At the DFT (PBEsol) level, a neutral I vacancy in Li4NI [R-3m] (24-atom cell) (remark: doubtful) shows a total magnetization of the cell of 0.111 Bohr magnetons and a maximum local spin moment of 0.001 Bohr magnetons.
According to DFT (r2SCAN), the (110) surface of HfTaNbC3 [I4mm] (6.7 Å film) has a mean nearest-neighbor separation of 2.180 Å, a vertical distance between the film's topmost and bottommost nuclei of 4.614 Å and a minimum nearest-neighbour distance of 2.079 Å.
At the DFT (PBE) level, AlN [F-43m] (remark: doubtful: it includes the strain energy of another functional's geometry) shows a ΔHf of -1.32 eV/atom. When AlN (P63mc) is measured, the formation enthalpy is -76.47 kcal/mol (single crystal, 298.15 K, direct nitridation calorimetry).
According to SCAN, a (100)-oriented surface of orthorhombic In3PAsSb [No. 44] (8.9 Å thick film) has a VBM depth below vacuum of 4.83 eV.
According to LAK, a B substitutional on Si in quartz (silicon dioxide) [No. 154] (substitution level 1/9) has a total magnetization of the cell of 1 Bohr magnetons and a maximum local spin moment of 0.280 Bohr magnetons.
According to DFT (PBEsol), a (100)-oriented surface of tetragonal NbGeSb [No. 129] (7.4 Å thick film) has an E_surf of 1.67 J m⁻².
At the DFT (PBEsol) level, a (110)-oriented surface of full-Heusler Ni2MnSn (6.3 Å thick film) shows an E_surf of 1.52 J m⁻².
According to DFT (LDA), the (010) surface of WMoSi4 [Cmmm] (3.9 Å film) (remark: doubtful: it includes the strain energy of another functional's geometry) has an E_surf of 2.65 J m⁻².
At the vdW-DF-cx level, neutral interstitial Cs in vacancy-ordered double perovskite cesium hexaiodostannate(IV) (36-atom host supercell, chemical potentials taken from the elemental phases) (remark: doubtful: it includes the strain energy of another functional's geometry) shows a defect formation energy of -2.62 eV.
According to DFT (PBEsol), a (101)-oriented surface of beta-cuprous mercuric iodide (5.6 Å thick film) has an EA of 3.64 eV.
At the DFT (PBEsol) level, orthorhombic HfNbVTiO8 [No. 47] shows an average volume per atom of 11.1 Å³/atom.
According to DFT (PBEsol), rhombohedral Lu2Zn17 [No. 166] has a lattice parameter a of 8.750 Å, a unit-cell parameter c of 12.83 Å, a mass per unit volume of 8.559 g/cc, a mean nearest-neighbor separation of 2.566 Å and an average distance from Lu to its 19 nearest neighbors of 3.195 Å. Experimentally, it has a = 8.922, c = 13.102 Å (diffraction structure determination).